Computed values

Task: estimate the r2SCAN result for hexagonal Ba1 Br1 H1 S1 (space group P63mc, no. 186) (cell parameters taken from BaHSI).
Answer: computed Eg (direct) 4.401 eV

Q: What does HSE06+D3(BJ) give for monoclinic Se6 Sn2 Ti1 (space group C2/m, no. 12)?
A: The computed Eg (direct) is 0.901 eV.

Task: estimate the MS0 result for Sc3InN4 (space group I4/mmm).
Answer: computed Eg (direct) 1.284 eV

Task: estimate the HSE06 result for beta-germanium nitride (space group P63/m, no. 176) (+3.6% [1-100]/[11-20] shear strain).
Answer: computed Eg (direct) 3.731 eV

When HfO2 (P21/c) is measured, the smallest direct gap is 5.61 eV (monoclinic, powder, 300 K, diffuse reflectance).
Task: estimate the PBE0 result for monoclinic HfO2 (space group P21/c).
Answer: computed Eg (direct) 6.527 eV

Measurements on Cs2PtCl6 (Fm-3m) find an optical gap of 2.16 eV (powder).
Task: estimate the PBEsol result for cubic cesium chloroplatinate (space group Fm-3m, no. 225).
Answer: computed Eg (direct) 1.960 eV

Task: estimate the r2SCAN+D4 result for tetragonal Cu2 La1 Lu1 O2 Se2 (space group P4mm, no. 99) ((100) in-plane biaxial strain of +2%).
Answer: computed Eg (direct) 1.329 eV

Measurements on unstrained SnO2 (P42/mnm) find a band gap of 3.5 eV (approximate).
Q: What does EV93 give for rutile tin dioxide (space group P42/mnm, no. 136) ((110) in-plane biaxial strain of +3.6%, no out-of-plane cell relaxation)?
A: The computed Eg (direct) is 0.684 eV.

Task: estimate the RS-DDH+SOC result for tetragonal Cl2 Na1 (space group I4/mmm, no. 139).
Answer: computed Eg (direct) 5.996 eV

Measurements on unstrained WSe2 (2H, P63/mmc) find a smallest direct gap of 1.73 eV.
Q: What does GFN1-xTB (tight binding) give for 2H-tungsten diselenide (uniaxial [11-20] strain of +3%, laterally clamped)?
A: The computed Eg (direct) is 1.749 eV.

Task: estimate the GW (G0W0 from HSE06) result for tetragonal F1 Ga1 Mo1 O4 (space group P4/nmm, no. 129).
Answer: computed Eg (direct) 6.090 eV

Q: What does HSEsol give for tetragonal Ag1 Li1 O4 Sr2 (space group P4/mmm, no. 123) (uniaxial [001] strain of +3%, laterally clamped)?
A: The computed Eg (direct) is 2.519 eV, the E_strained − E_unstrained is 6.418 meV per atom and the stress along the uniaxial loading direction (positive for tension) is 5.017 GPa.

Task: estimate the MN12-SX result for tetragonal F8 Li5 Y1 (space group I-4m2, no. 119) (cell parameters taken from LaLi5F8).
Answer: computed Eg (direct) 9.243 eV

Q: What does r2SCANh give for hexagonal Ag1 Cu1 Ga2 O4 (space group P-6m2, no. 187) ((0001) in-plane biaxial strain of -1.2%)?
A: The computed Eg (direct) is 2.606 eV.

Q: What does HSE06 give for triclinic Au1 Ca1 F5 (space group P-1, no. 2) ((001) in-plane biaxial strain of +1%)?
A: The computed Eg (direct) is 4.566 eV.

Q: What does LDA give for tetragonal Ag1 Ga1 Se4 Sn1 (space group I-4, no. 82)?
A: The computed Eg (direct) is 0.633 eV.

Task: estimate the LDA result for AgCNS (space group C2/c) (+3% shear strain between [010] and [100]).
Answer: computed Eg (direct) 2.350 eV

In the lab, AgBr (phase not stated) shows a smallest direct gap of 4.44 eV (4.2 K, exciton peak plus binding energy, optical absorption).
Q: What does LDA give for B1 silver bromide?
A: The computed Eg (direct) is 2.624 eV.

Q: What does optPBE-vdW give for orthorhombic germanium monoxide (space group Imm2, no. 44) (pressurized to 1 GPa)?
A: The computed Eg (direct) is 2.428 eV.

Q: What does PBEsol give for cubic Ir2 Te4 Zn1 (space group Fd-3m, no. 227)?
A: The computed Eg (direct) is 0.526 eV.

Q: What does HSE06+D3(BJ) give for monoclinic Cd1 F1 O2 Sb1 (space group P21/m, no. 11) ((100) in-plane biaxial strain of +0.5%)?
A: The computed Eg (direct) is 3.243 eV, the E_strained − E_unstrained is 0.341 meV per atom and the average in-plane normal stress (+ tensile, − compressive) is 0.728 GPa.

Task: estimate the HSE06 result for rhombohedral Cd2 Mg1 O6 W1 (space group R3, no. 146).
Answer: computed Eg (direct) 4.076 eV

Experiment gives unstrained CaO (NaCl structure, Fm-3m) a smallest direct gap of 6.88 eV (2 K, at X).
Task: estimate the optB86b-vdW result for rock-salt CaO (space group Fm-3m) (+4.5% shear strain between [110] and [001]).
Answer: computed Eg (direct) 3.920 eV

In the lab, SrHfO3 (Pnma) shows a band gap of 6.1 eV (film, spectroscopic ellipsometry).
Task: estimate the LDA result for monoclinic strontium hafnate (space group C2/m, no. 12).
Answer: computed Eg (direct) 3.609 eV

Q: What does HSE06 give for rhombohedral Ge3 Sn1 Te4 (space group R-3m, no. 166)?
A: The computed Eg (direct) is 0.365 eV.

Q: What does HSE06 give for orthorhombic Ga3 N5 Sc2 (space group Imm2, no. 44)?
A: The computed Eg (direct) is 3.710 eV.

Task: estimate the HSE06 result for tetragonal Li2 Na2 S1 Se1 (space group P4mm, no. 99).
Answer: computed Eg (direct) 3.741 eV

Experimentally, unstrained Zr3N4 (cubic Th3P4 type, I-43d) has a band gap of 1.6 eV (direct; spectroscopy combined with theory, soft X-ray spectroscopy).
Task: estimate the TASK result for rhombohedral zirconium(IV) nitride (space group R-3m, no. 166) ((0001) in-plane biaxial strain of +1.6%).
Answer: computed Eg (direct) 1.744 eV

Task: estimate the LAK result for orthorhombic Be1 Cd4 Se3 Te2 (space group Imm2, no. 44).
Answer: computed Eg (direct) 1.243 eV

Q: What does RS-DDH give for Sr2NBr (space group R3m) (on the lattice of Ca2NBr)?
A: The computed Eg (direct) is 3.148 eV.

Task: estimate the r2SCAN+D3(BJ) result for SrClI (space group P4/nmm).
Answer: computed Eg (direct) 4.431 eV

Q: What does HSE06 give for tetragonal C1 In2 S1 (space group P-4m2, no. 115)?
A: The computed Eg (direct) is 1.198 eV.